First-principles data

* tongbaite (trichromium dicarbide): BEEF-vdW elastic constant C33 492 GPa, elastic constant C44 231 GPa, elastic constant C66 241 GPa
* cubic Laves phase LuFe2: r²SCAN+rVV10 lattice constant a 7.177 Å; vs measured: a = 7.217 Å (MgCu2 type)
* dibismuth trimolybdenum dodecaoxide (P21/c): r2SCAN cohesive energy 5.15 eV per atom
* marcasite-type FeSe2 (Pnnm): BLYP theoretical least direct gap 0.74 eV
* orthorhombic perovskite terbium scandate, at the r2SCAN geometry: PBEsol-1/2 (remark: 4f levels left out) theoretical band gap 6.7 eV; vs measured: TbScO3 (Pnma): band gap 5.61 eV (film, ellipsometry)
* tetragonal barium molybdate(VI): r²SCAN+rVV10 (remark: the highest of several in any direction) LO phonon at Γ 916 cm⁻¹
* gamma-cuprous bromide (F-43m): RPBE static permittivity 11; vs measured: static permittivity 7.9 (300 K)
* calcite-type ferric borate, structure optimized with r2SCAN+U: r²SCAN with its own U and V spin moment of Fe 4.11 μB; vs measured: ordered moment 4.7 μB (for Fe, 77 K)
* MnP-type nickel monosilicide (Pnma): r2SCAN elastic constant C33 258 GPa, elastic constant C44 121 GPa, elastic constant C66 142 GPa
* CeRhAs (Pnma): r2SCAN volume 20 Å³/atom; vs measured: volume 19.92 Å³/atom (diffraction)
* rock-salt cobalt monoxide (Fm-3m): PET-OMATPES (a learned potential that was trained on r²SCAN), at its own relaxed structure and not DFT's energy of formation -1.0 eV/atom; vs measured: formation enthalpy -237.9 kJ/mol
* rhombohedral Bi2Te3 (R-3m): MS2 bulk modulus 15 GPa; vs measured: bulk modulus 28.1 GPa (powder, equation-of-state fit below 3.2 GPa)
* cubic thallium manganese trichloride: optB88-vdW isotropic shear modulus 18.6 GPa, isotropic Young's modulus 48.2 GPa, isotropic Poisson's ratio 0.294, elastic constant C11 65.7 GPa, elastic constant C12 25.7 GPa, elastic constant C13 25.7 GPa
* CsCl-type CsBr (Pm-3m): r²SCAN+rVV10 static permittivity 6; vs measured: static permittivity 6.57 (CsCl structure, 200 K)
* tugarinovite (molybdenum(IV) oxide): LDA volume 11 Å³/atom; vs measured: volume 10.83 Å³/atom (diffraction)
* rhodium monosilicide (P21/c): r²SCAN+D4 volume 13 Å³/atom; vs measured: volume 13.04 Å³/atom (diffraction)
* trinickel tellurate (R3): BLYP longitudinal speed of sound 6.26 km/s, transverse speed of sound 3.31 km/s, Debye temperature 493 K
* magnesium ditantalate (P42/mnm): PBE+D3 static permittivity 33; vs measured: static permittivity 30.3 (ceramic, at microwave frequency)
* rock-salt lithium iodide: revPBE+D3 volume 25 Å³/atom; vs measured: volume 27.00 Å³/atom (diffraction)
* magnesite (MgCO3) (R-3c): BLYP electronic permittivity 2.72
* Cs2HgSe2 (Pbam): r2SCAN lattice constant a 8.317 Å, lattice constant b 10.464 Å, lattice constant c 4.799 Å; vs measured: a = 8.185, b = 10.33, c = 4.711 Å (single crystal, 100 K, single-crystal X-ray diffraction, on the paper's own axes)
* Ba2YInTe5 (Cmc21): PBEsol energy of formation -1.3 eV/atom
* terbium tetraboride (P4/mbm): SCAN volume 10 Å³/atom; vs measured: volume 10.22 Å³/atom (diffraction)
* CaFe4Sb12 skutterudite: B3LYP spin moment of Fe 2.10 μB
* half-Heusler GdPdBi: optB88-vdW volume 26 Å³/atom
* 1T-titanium(IV) sulfide: PBE energy of formation -1.3 eV/atom; vs measured: formation enthalpy -407.1 kJ/mol (A (low-temperature solid), 298 K)
* MoBr3 (Pmmn): PBEsol energy of formation -0.6 eV/atom; vs measured: MoBr3 (phase not stated): formation enthalpy -284 kJ/mol (298 K)
* BaGd2ZnO5 (Pnma): B3LYP lattice constant a 12.602 Å, lattice constant b 5.822 Å, lattice constant c 7.257 Å; vs measured: a = 12.494, b = 5.774, c = 7.157 Å (diffraction, on the paper's own axes)
* EuGa2Se4 (Fddd): vdW-DF2 lattice constant a 13.334 Å, lattice constant b 22.112 Å, lattice constant c 22.219 Å; vs measured: a = 12.736, b = 21.336, c = 21.579 Å (diffraction, on the paper's own axes)
* trieuropium tetrasulfide (I-43d): B3LYP energy of formation -2.0 eV/atom
* Ti2GeC MAX phase (P63/mmc): rev-vdW-DF2 isotropic shear modulus 110 GPa, isotropic Young's modulus 269 GPa, isotropic Poisson's ratio 0.223, elastic constant C11 293 GPa, elastic constant C12 80.3 GPa, elastic constant C13 102 GPa
* potassium triniobate (Cmcm): vdW-DF2 lattice constant a 3.858 Å, lattice constant b 21.666 Å, lattice constant c 9.166 Å; vs measured: a = 3.799, b = 21.16, c = 8.903 Å (diffraction, on the paper's own axes)